Calculations on GaInN₂ (space group Amm2) with HSE06 hybrid DFT yield a theoretical width of the largest electronic gap close to E_F of 1.411 eV and a theoretical HOMO-LUMO energy gap ΔE_HL of 1.411 eV. Measurements on In0.5Ga0.5N (alloy, wurtzite, P63mc) find a band gap of 1.75 eV (film, 295 K, optical absorption).

Calculations on Cs2GeSe4 (space group C2/m) with HSE06 hybrid DFT yield a theoretical width of the largest electronic gap close to E_F of 2.678 eV and a theoretical HOMO-LUMO energy gap ΔE_HL of 2.678 eV.

Calculations on a neutral vacancy on the Cs sublattice in cesium zirconium chloride (space group Fm-3m) (supercell of 36 atoms) with HSE06 hybrid DFT (remark: doubtful: the k-mesh, or the interpolation on it, may be too coarse) yield a theoretical width of the largest electronic gap close to E_F of 3.534 eV. In experiments on Cs2ZrCl6 (Fm-3m), the optical gap is 4.77 eV (nanostructure, UV-visible absorption onset).

With r²SCAN+D4, we obtain for Hg₂CdS₃ (space group C2) a theoretical width of the largest electronic gap close to E_F of 1.677 eV and a theoretical HOMO-LUMO energy gap ΔE_HL of 1.677 eV.

With HSE06 hybrid DFT, we obtain for lithium barium phosphate (space group Cc) a theoretical width of the largest electronic gap close to E_F of 6.354 eV and a theoretical HOMO-LUMO energy gap ΔE_HL of 6.354 eV.

With TASK, we obtain for 3R-copper gallium oxide a theoretical width of the largest electronic gap close to E_F of 1.828 eV and a theoretical HOMO-LUMO energy gap ΔE_HL of 1.828 eV. Experimentally, CuGaO2 (R-3m) has a band gap of 2.55 eV (powder, optical absorption).

With HSE06 hybrid DFT, we obtain for BiTl₂ScS₄ (space group P2/m) a theoretical width of the largest electronic gap close to E_F of 1.190 eV and a theoretical HOMO-LUMO energy gap ΔE_HL of 1.190 eV.

With SCAN+rVV10, we obtain for neutral antisite Po on the Be sublattice in zinc-blende beryllium polonide (supercell of 32 atoms) a theoretical width of the largest electronic gap close to E_F of 1.081 eV and a theoretical HOMO-LUMO energy gap ΔE_HL of 0.000 eV.

With HSE06 hybrid DFT, we obtain for a neutral vacancy on the O sublattice (site 2 of 4) in AuNaS₂O₈ (space group P2₁/c) (supercell of 48 atoms) (remark: doubtful) a theoretical width of the largest electronic gap close to E_F of 3.179 eV.

With GW (G0W0@r²SCAN), we obtain for Ge3Si3N8 (space group P-6) a theoretical width of the largest electronic gap close to E_F of 5.264 eV and a theoretical HOMO-LUMO energy gap ΔE_HL of 5.264 eV.

With r2SCAN meta-GGA, we obtain for a Be-on-Ge substitution in germanium disulfide (space group I-42d) (1/10 substitution) a theoretical width of the largest electronic gap close to E_F of 2.162 eV and a theoretical HOMO-LUMO energy gap ΔE_HL of 0.511 eV. Measurements on undoped GeS2 (phase not stated) find a band gap of 3.4 eV.

With DFT (PBEsol), we obtain for a Cr-on-Mn substitution (site 1 of 2) in TaFeMn₂O₆ (space group R3) (1/8 substitution) a theoretical width of the largest electronic gap close to E_F of 0.244 eV and a theoretical HOMO-LUMO energy gap ΔE_HL of 0.000 eV.